Simulation summary

As measured, NbNO (P21/c) has a band gap of 2.1 eV (film).
Q: What does HSE06@PBE give for NbNO in I4_1md?
A: The computed smallest direct gap is 2.845 eV.

Task: estimate the r²SCAN result for the Si_{Ge}^{×} defect in ordered TiSi0.5Ge0.5 in P2/m (24-atom cell, from the pure elements).
Answer: defect formation energy -0.10 eV

Q: What does PBE give for 4H-Ge(0001) surface (6.6 Å film, hydrogen-capped)?
A: The VBM depth below vacuum is 4.62 eV.

Task: estimate the vdW-DF2 result for the In_{i}^{×} defect in ordered In0.25Ga0.75Se0.75S0.25 in P3m1 (32-atom cell, from the pure elements) (remark: doubtful: it includes the strain energy of another functional's geometry).
Answer: defect formation energy 2.98 eV

Q: What does PBEsol give for the Nb_{W} defect in ordered Hf0.5Zr0.5W2 in F-43m (1 in 16)?
A: The average DOS within approximately ±0.4 eV of the Fermi level is 0.517 states/eV per atom.

In experiments on SiC (P63mc), the band gap is 3.3 eV (2H, 298 K, indirect, approximate).
Task: estimate the revPBE+D3(BJ) result for 2H-SiC in P63mc.
Answer: computed largest energy gap near the Fermi level 2.297 eV and computed gap between the highest occupied and lowest unoccupied levels 2.297 eV

Task: estimate the HSE06 result for ordered InP0.5As0.5 in R3m.
Answer: computed bandgap 0.59 eV

Task: estimate the PBEsol result for Ba4Nb2O9 in P6_3/m.
Answer: E_f -2.94 eV per atom